According to HSE06+BSE, SnSrO3 in Imma, #74 (under +2.25% shear between [010] and [100]) has a refractive index at 589 nm including excitonic effects of 2.056.
At the DFT (PBEsol) level, Hg3Se2Cl2 in I213 (on the lattice of Hg3Te2Cl2) shows a calculated min. direct gap of 1.786 eV. Experiment gives unstrained Hg3Se2Cl2 (I213) a band gap of 3.2 eV (diffuse reflectance).
At the HSE06 hybrid DFT level, Nb2WZn in P4/mmm shows an incompressibility of 191 GPa.
According to DFT-LDA, HgZr2I2Br2 in C2/m, #12 (remark: doubtful: it relaxed to a cell whose proportions differ from the given one's by over 8%; without LO-TO splitting) has a top zone-centre optical mode of 258 1/cm.
According to DFT (PBEsol), Cd3Pt2Sr in P6/mmm, #191 has a density of states within about 0.2 eV of the Fermi energy of 0.375 states/eV per atom, a G_VRH of 35.81 GPa, an E_VRH of 94.86 GPa, a single-crystal elastic constant C11 of 115.7 GPa, a single-crystal elastic constant C12 of 55.95 GPa and a single-crystal elastic constant C13 of 79.73 GPa.
According to HSE06 hybrid DFT, PbCsSe3 in P-1, #2 has a calculated energy band gap of 1.30 eV.
According to HSE06 hybrid DFT, Y2SbTe in P4/mmm has an elastic-constant Debye temperature T_D of 272.8 K.
At the MS1 level, KN3 in R-3m shows a directional harmonic mean hole mass ⟨1/m_h*⟩⁻¹ of 2.401 m_e.
At the r2SCAN meta-GGA level, ZnSiN2 in R3m, #160 (under 5 GPa) shows a mean atomic volume of 10.2 Å³/atom.
At the HSE06 hybrid DFT level, MgAu2SnTe4 in I-4 shows a mean atomic volume of 32.7 Å³/atom.
At the rev-vdW-DF2 level, hexagonal BN (-2.4% equibiaxial strain in (0001)) shows a calculated min. direct gap of 4.758 eV. Measurements on BN (hexagonal layered, P63/mmc) find a smallest direct gap of 6.36 eV (film, 300 K, photocurrent excitation spectroscopy).
According to DD-RSH-CAM, Al3InP2As2 in P-4m2, #115 (uniaxial strain ∥ [110]: +2%, transverse dimensions constant) has a calculated energy band gap of 2.01 eV.